Calculated properties

| Crystal | Symmetry | measured | Functional | Remark | Average volume per atom [Å^3/atom] |
|---|---|---|---|---|---|
| CdAuSb | F4̄3m | - | PET-OMat-S (machine-learned potential) | - | 25 |
| AlTi | Pmmm | - | MACE-MPA-0 (machine-learned potential) | - | 17 |
| scheelite NbLaO₄ | - | NbLaO4 (C2/c): volume = 13.95 Å³/atom (diffraction) | PET-OMAD-S+D3(BJ) (machine-learned potential) | - | 14 |
| CsBaI3 | Pnma | - | PET-MAD-S 1.6 (machine-learned potential) | doubtful: a label or description may not fit the structure that was computed | 50 |
| TiZrO₄ | I4₁/a | - | DFT-PBEsol | - | 11 |
| Ge₃Si | P4̄m2 | - | DFT-PBEsol | - | 22 |
| Pb₅S₃Te₂ | R3̄m | - | MACE-MPA-0 (machine-learned potential) | - | 30 |
| AgCuBr₂ | P4̄m2 | - | AM05 | - | 26 |
| TiSiC₂ | P3m1 | - | DFT-PBEsol | - | 11 |
| Ir₃RuO₈ | Cmmm | - | DFT-PBEsol | - | 11 |
| NiPdGe₂ | Pmn2₁ | - | DFT-PBEsol | - | 15 |
| ZrTaTe₄ | P2/m | - | PBE+D3(BJ) | - | 27 |
| PdSe₂ | Pa3̄ | PdSe2 (Pbca): volume = 21.20 Å³/atom (diffraction) | MACE-MPA-0 (machine-learned potential) | - | 20 |
| V₂TiHfSi₈ | Cm | - | PET-OMat-S (machine-learned potential) | - | 14 |
| B1 CaS | - | volume = 23.03 Å³/atom (diffraction) | DFT-PBEsol | - | 22 |
| ZnSr₂S₃ | Pnma | - | DFT-PBE | - | 24 |
| FeBi₂ScO₆ | R3 | - | CHGNet 0.3.0 (machine-learned potential) | not the ground state | 13 |
| CoTi₃ | Pm3̄m | - | DFT-PBEsol | - | 14 |
| Si₂CGe | Pmn2₁ | - | DFT-PBE | - | 15 |
| AlScAs₂ | R3̄m | - | PET-OMAD-S (machine-learned potential) | - | 19 |
| CdZnS₂ | P4̄m2 | - | Stillinger-Weber (force field) | - | 22 |
| moganite (SiO2) | C2/c | volume = 12.67 Å³/atom (298 K, diffraction) | non-SCC DFTB (tight binding) | - | 13 |
| ceria (CeO₂) | Fm3̄m | volume = 13.18 Å³/atom (298 K, diffraction) | DFT-r2SCAN | - | 13 |
| barite-type KO₄Cl | - | volume = 14.80 Å³/atom (120 K, diffraction) | PET-MAD-S 1.6+D3(BJ) (machine-learned potential) | - | 14 |